Simulation summary

Compound & Symmetry & Case & Theory & Result & observed \\
\hline
MgMnCl4 & Fdd2 & transition: Néel & PBE force theorem, Monte Carlo & force-theorem Neel temperature 114 K & - \\
rubidium iodate (RbIO$_{3}$) & R3m, rhombohedral & - & r2SCAN+rVV10 & cell volume per atom 18 Å3/atom & RbIO3 (Pm-3m): volume 18.47 Å³/atom (diffraction) \\
PH$_{3}$Cl$_{2}$ & R$\bar{3}$m, rhombohedral & - & r2SCAN+D4 & density 1.58 g cm⁻³; formation energy with respect to competing phases 66 meV/atom & - \\
tungsten nickel boride WNiB$_{2}$ & Pnma, orthorhombic & - & DFT (LDA) & formation energy from the elements -0.4 eV per atom & - \\
Zr$_{2}$TeSe & R3m, rhombohedral & - & DFT (r2SCAN) & formation energy from the elements -1.1 eV per atom & - \\
potassium chromium chloride KCrCl$_{2}$ & C2/m, monoclinic & - & hybrid DFT (HSE06) & calculated energy band gap 3.1 eV & - \\
silver manganese vanadium oxide Ag$_{3}$MnV$_{2}$O$_{8}$ & P$\bar{1}$, triclinic & - & r2SCAN+U & formation energy from the elements -1.6 eV per atom & - \\
Sc-Pt compound ScPt & P6$_{3}$/mmc, hexagonal & - & DFT (PBE) & magnetic moment per atom 0.0 μB/atom & - \\
strontium cadmium iron oxide SrCdFe$_{2}$O$_{6}$ & P2$_{1}$, monoclinic & - & DFT (r2SCAN) & magnetic moment per atom 0.0 μB/atom & - \\
Re2SiP2 & P-4c2 & no spin & DFT (r2SCAN) & calculated energy band gap 0.6 eV & - \\
CaLiC$_{2}$N & P1, triclinic & - & PET-MAD, harmonic (on a structure that the potential relaxed and DFT didn't) & wavenumber of the lowest-lying q = 0 optical phonon computed with an ML potential (negative for an unstable mode) 167 cm-1; highest Γ-point phonon frequency without LO-TO splitting (machine-learning potential) 1883 cm-1; lowest phonon frequency at cell-doubling wavevectors from a machine-learning potential (negative if imaginary) -7 cm-1; phonon ω$_{max}$ (MLIP) 1967 cm-1 & - \\
potassium sodium lutetium oxide K$_{3}$Na$_{2}$Lu$_{7}$O$_{13}$ & Pmn2$_{1}$, orthorhombic & compare: mixture & PBEsol against the same mixture & energy above the competing phase assemblage at the GGA-PBEsol level 31 meV/atom & - \\
molybdenum(VI) oxide (MoO$_{3}$) & P2$_{1}$/m, monoclinic & - & hybrid DFT (HSE06) & calculated energy band gap 0.0 eV & MoO3 (Pnma): optical gap 3.05 eV \\
RbCaAs & P4/nmm & - & hybrid DFT (HSE06) & calculated minimum direct energy gap 2.32 eV & - \\
SrN$_{2}$H$_{6}$Cl$_{2}$ & C2/m, monoclinic & - & r2SCAN+rVV10 & cell volume per atom 15 Å3/atom & - \\
Rb4ScCr2F12 & I41md & - & r2SCAN+U & density 3.95 g cm⁻³; formation energy with respect to competing phases 31 meV/atom & - \\